First-principles data

## ordered Hf0.5Zr0.5N (space group P4/mmm)
PBEsol results
formation energy: -1.97 eV/atom

## ZrMoSe2Te2 (space group Cm)
PBE+D3(BJ) results
formation energy: -0.65 eV/atom

## Hg2SnSe4 (space group I-4)
PET-OMAD-S (machine-learned potential) results
formation energy: -0.26 eV/atom

## AlPO4 (space group P21)
PBEsol results
formation energy: -2.73 eV/atom
experimental value: AlPO4 (P3221): formation enthalpy -1734 kJ/mol, or -2.995 eV/atom (298.15 K, HF solution calorimetry of Juza et al.)

## NbW3S8 (space group P-6m2)
PBE+D3(BJ) results
formation energy: -0.99 eV/atom

## pyrochlore Y2Mn2O7
vdW-DF-cx results
remark: doubtful: it includes the strain energy of another functional's geometry
formation energy: -2.96 eV/atom

## MnCoB2 (space group I-4m2)
r2SCAN results
remark: doubtful: it includes the strain energy of another functional's geometry
formation energy: -0.35 eV/atom

## ScPd4AuZn2 (space group R-3m)
SevenNet-l3i5 (machine-learned potential) results
formation energy: -0.61 eV/atom

## NbSSe (space group P-3m1), P-3m1 order with 15% unlike pairs
PBE+D3(BJ) results
formation energy: -1.01 eV/atom

## AuCuSn2 (space group P-3m1)
revPBE+D3(BJ) results
formation energy: -0.12 eV/atom

## HfCoPdSi2 (space group Cmme)
r2SCAN results
formation energy: -0.68 eV/atom

## B2NP (space group P3m1)
PBE+D3(BJ) results
formation energy: -0.02 eV/atom